Computed values

crystal, space group, case, lab value, method, remark, result
(10-10) La2Sr surface, No. 164, 16.4 Å slab, -, r2SCAN+SOC, -, work function φ 2.7 eV
Al2Ga5InN8, No. 21, "neutral antisite Ga on the Al sublattice, supercell size: 32 atoms, reference: pure elements", -, r2SCAN, -, defect formation enthalpy ΔHf 1.9 eV
NiAu2Zn2, C2/m, "(001) surface, 15.9 Å film", -, r2SCAN, -, surface energy σ 0.8 J/m²
TaRe3S4Te4, R3m, -, -, r2SCAN, -, unit-cell parameter a 7.096 Å; c-axis lattice parameter 18.45 Å
(100) Pt4Rh4Ru surface, No. 139, 12.2 Å slab, -, PBEsol, -, theoretical band-gap energy 0.0 eV
(110) Al5PtCo4 surface, No. 123, 4.0 Å slab, -, optB86b-vdW+SOC, doubtful, magnetic moment 0.2 Bohr magnetons per atom
(111) OsBa2H6 surface, No. 225, 4.6 Å slab, -, vdW-DF2, -, surface energy σ 0.5 J/m²
TiIr4Zn2Ga, P4/mmm, -, -, LDA, -, average DOS within approximately ±0.4 eV of the Fermi level 0.213 states/eV per atom
(101) Al3PtFe2 surface, No. 123, 11.0 Å slab, -, PBEsol, -, magnetic moment 0.2 Bohr magnetons per atom
(110) GaSc5Te4 surface, No. 87, 12.9 Å slab, -, PBEsol, -, theoretical band-gap energy 0.0 eV
Sn3Mg4, No. 71, -, -, MACE-MPA-0 (machine-learned potential), without LO-TO splitting, highest-frequency Γ mode without LO–TO splitting 203 cm-1
Sn3Pd2RhYLa2, -, "film, in (010) orientation,, thickness ≈ 13 Å, indexed as {10-10} in the underlying hexagonal cell, Lu substituted for the outermost La", -, PBEsol, -, average DOS within approximately ±0.2 eV of the Fermi level 0.615 states/eV per atom
AuPdV2S4, No. 164, -, -, r2SCAN+rVV10, -, average DOS within approximately ±0.4 eV of the Fermi level 0.390 states/eV per atom
Ca2Pt4GaSn3, P-4m2, "neutral Ca vacancy, 30-atom cell, from the pure elements", -, PET-OMat-S (machine-learned potential), -, defect formation enthalpy ΔHf 2.8 eV
AlSc4YN6, No. 10, "Y-site Pb, sublattice concentration 1/4", -, r2SCAN, -, unit-cell parameter a 5.534 Å; b 3.184 Å; c-axis lattice parameter 7.799 Å; mean dopant-site bond length (CN = 6) 2.298 Å; ΔV_atom/V_atom -0.434 %
ordered Sn0.2Ge0.6Si0.2, No. 44, "neutral Si-site vacancy (site 1 of 2), 30 atoms per supercell", -, PBEsol, -, average DOS within approximately ±0.4 eV of the Fermi level 0.233 states/eV per atom
Mo2V2S3Se5, Pm, "Nb substituting for Mo (next to 4 S and 2 Se), 1 in 4", -, HSE06, "doubtful: the cells may be in different spin or electronic states, so their differences needn't come from the stated change", total spin moment ms of the cell 4.79 μB
Ir5MoTi4, No. 123, -, -, HSE06, doubtful: it includes the strain energy of another functional's geometry, ΔEf -0.8 eV atom⁻¹
(100) Zn2Rh2Y surface, No. 127, 14.4 Å slab, -, rev-vdW-DF2, -, work function φ 4.6 eV
(100) AlGa2N2P surface, No. 44, 10.2 Å slab, -, HISS, -, theoretical minimum direct band gap 3.213 eV
MnLaGe, No. 129, "Ge-site In, sublattice concentration 1/8", -, r2SCAN, -, unit-cell parameter a 4.414 Å; c-axis lattice parameter 7.243 Å; mean dopant-site bond length (CN = 4) 2.776 Å; ΔV_atom/V_atom 1.997 %
LaMg2, No. 194, "neutral antisite La on the Mg sublattice (site 2 of 2), 36 atoms per supercell", -, rMS-RPBEl, -, average DOS within approximately ±0.4 eV of the Fermi level 1.059 states/eV per atom
(001) foordite Nb2SnO6 surface, -, 8.3 Å slab, -, optPBE-vdW, doubtful: it includes the strain energy of another functional's geometry, surface energy σ 0.8 J/m²
La3Pt2NiZnSn2, Amm2, -, -, PBEsol, -, V/N 22 Å³ per atom
CrTi4CN4, No. 12, "neutral N-site vacancy (next to 1 Cr and 5 Ti), 30 atoms per supercell", -, HSE06, not the ground state, average DOS within approximately ±0.4 eV of the Fermi level 0.261 states/eV per atom; spin polarization near the Fermi level -9.98 %; total spin moment ms of the cell 5.923 μB; maximum spin magnetic moment on a single atom 2.439 μB
(110) CoPS surface, No. 31, 13.3 Å slab, "bulk CoPS (pyrite-type derivative, tetragonal): band gap = 0.4 eV (298 K)", r2SCAN, -, theoretical band-gap energy 0.2 eV
(10-10) GaNiTa surface, No. 189, 21.7 Å slab, -, HSE06, -, average DOS within approximately ±0.2 eV of the Fermi level 0.446 states/eV per atom
CuNi2Co4, No. 156, "Co-site Ru (site 6 of 8), 12.5% Ru doping", -, LDA, -, average DOS within approximately ±0.4 eV of the Fermi level 1.159 states/eV per atom; spin polarization near the Fermi level -39.83 %; maximum spin magnetic moment on a single atom 1.597 μB
orthorhombic AlAgO2, -, "Ag-site Ge, sublattice concentration 1/8", "AlAgO2 (Pna21): optical gap = 2.8 eV (give or take 0.1, at an unstated temperature, by diffuse reflectance, on a powder)", HLE17, -, theoretical widest DOS gap near the Fermi level EF 2.410 eV; theoretical electronic gap between occupied and empty levels 0.000 eV
AlAu2Pd3, No. 65, -, -, r2SCAN, -, unit-cell parameter a 4.172 Å; b 12.54 Å; c-axis lattice parameter 7.120 Å; density ρ 13.20 g/cm^3; average distance from each atom to its closest neighbor 2.667 Å; shortest nearest-neighbor distance 2.612 Å
(101) Sn3Y5 surface, No. 140, 10.8 Å slab, -, LDA, doubtful: it includes the strain energy of another functional's geometry, surface energy σ 1.1 J/m²
IrMoTaTi, -, "film, in (110) orientation,, approximately 9 Å thick", -, r2SCAN, -, average DOS within approximately ±0.2 eV of the Fermi level 0.664 states/eV per atom